DFT results

compound, symmetry, theory, cell volume per atom [Å³ per atom], lab value
Ta3Nb, Cmcm, r2SCAN, 18, -
C21H13BF2N2S, P-1, r²SCAN+rVV10, 10, -
Ca2IrPdN, P4/mmm, r2SCAN, 19, -
BaInNbO5, C2/c, r2SCAN, 16, -
Ba2InGaS5, Cmc21, r²SCAN+rVV10, 25, -
Na2Sr3ThS6, C2/m, r²SCAN+rVV10, 25, -
Sr2Si, P63/mmc, r2SCAN, 32, Sr2Si (Pnma): volume 33.35 Å³/atom (diffraction)
Sc2ZrGaN, P4/mmm, r2SCAN, 17, -
Mn6RuPt, P4/mmm, r2SCAN, 14, -
Sr5Sn3, I4/mcm, r2SCAN, 38, volume 36.60 Å³/atom (diffraction)
SrIrAl6, P4/mmm, r2SCAN, 20, -
ZrTi5C6, C2/m, r2SCAN, 11, -
LuBiCd2O6, R-3, r2SCAN, 14, -
Fr2CuMoCl6, Fm-3m, r²SCAN+U+rVV10, 26, -
Cu5Sb2, Ibam, r2SCAN, 15, -
TaSb2, C2/m, r2SCAN, 23, -
TaNi15Zn4, P4/mmm, r2SCAN, 11, -
YNbRh2Sb2, Pmn21, r2SCAN, 21, -
C22H10F8, P21/c, r²SCAN+rVV10, 10, -
C13H14ClN3O3, P-1, r²SCAN+rVV10, 9, -
EuBS3O12, C2/c, r2SCAN, 13, "volume 12.65 Å³/atom (300 K, diffraction)"
LaPdPtGe2, P4/nmm, r2SCAN, 19, -
Ca2Au2In3Ga, Cm, r2SCAN, 23, -
VCr3, Fm-3m, r2SCAN, 13, -